Calculated properties

ZnV7O16 [Pm]
functional: r2SCAN
average volume per atom: 11.4 A^3/atom

Er$_3$Zn$_4$Si$_4$ [C2/m, #12]
functional: r2SCAN
average volume per atom: 18.5 A^3/atom

Sm3Si6N11 [P4bm]
functional: r2SCAN
average volume per atom: 12.2 A^3/atom

Hf$_2$Nb$_2$Si$_4$Sb$_2$TeS [P4mm, #99]
functional: r2SCAN
average volume per atom: 18.8 A^3/atom

Sc$_4$NbGe$_3$ [I4/mcm, #140]
functional: LDA
average volume per atom: 17.9 A^3/atom

CaHf$_4$CN$_4$ [R$\bar{3}$m, #166]
functional: PBEsol
average volume per atom: 12.1 A^3/atom

Cs$_2$Cd$_2$O$_3$ [C2/m, #12]
functional: r2SCAN
average volume per atom: 21.5 A^3/atom

CdP$_2$ [P4$_1$2$_1$2, #92]
functional: r2SCAN+rVV10
average volume per atom: 23.1 A^3/atom
measured: volume 23.04 Å³/atom (diffraction)

TaRu$_2$ [Immm, #71]
functional: r2SCAN
average volume per atom: 15.0 A^3/atom

ZnAl2GeAs4 [Cmc21]
functional: r2SCAN
average volume per atom: 22.7 A^3/atom

Zr$_2$VRe$_3$ [R$\bar{3}$m, #166]
functional: r2SCAN
average volume per atom: 17.1 A^3/atom

Ni$_5$MnO$_6$ [P3$_1$12, #151]
functional: r2SCAN+U
average volume per atom: 9.4 A^3/atom